At the WC level, PbSe2 (space group Pbcn, orthorhombic) (remark: doubtful: the gap is so narrow that the bands may be crossed or inverted) shows a calculated Eg^dir of 0.181 eV.
At the GW (G₀W₀@r²SCAN) level, S (space group P3221) (+3% biaxial strain in the (11-20) plane) shows a calculated Eg^dir of 3.921 eV.
According to HSE06+D3(BJ), LiH2I (space group P21/m) has a calculated Eg^dir of 5.877 eV.
At the sX-LDA level, CaSnO2 (space group Pmmn, orthorhombic) shows a calculated Eg^dir of 1.005 eV and a median photon energy of the optical transitions of 1.791 eV.
According to r2SCAN, spinel CuInSnS4 (space group Imma, orthorhombic) has a calculated Eg^dir of 0.830 eV. Experiment gives CuInSnS4 (I-4) a band gap of 1.4 eV (nanostructure, UV-vis absorption).
At the M06-2X level, Ga4Al2AsSb5 (space group C2, monoclinic) (+1% biaxial strain in the (001) plane) shows a calculated Eg^dir of 3.337 eV.
At the DD-PBE0 level, Cs2YScTe4 (space group P-3m1, trigonal) shows a calculated Eg^dir of 2.329 eV.
At the r2SCAN level, InS (space group Pnnm, orthorhombic) (-3% uniaxial strain along [100]) shows a calculated Eg^dir of 2.057 eV. In the lab, unstrained InS (orthorhombic, Pnnm) shows a smallest direct gap of 2.58 eV (single crystal, 10 K, optical absorption).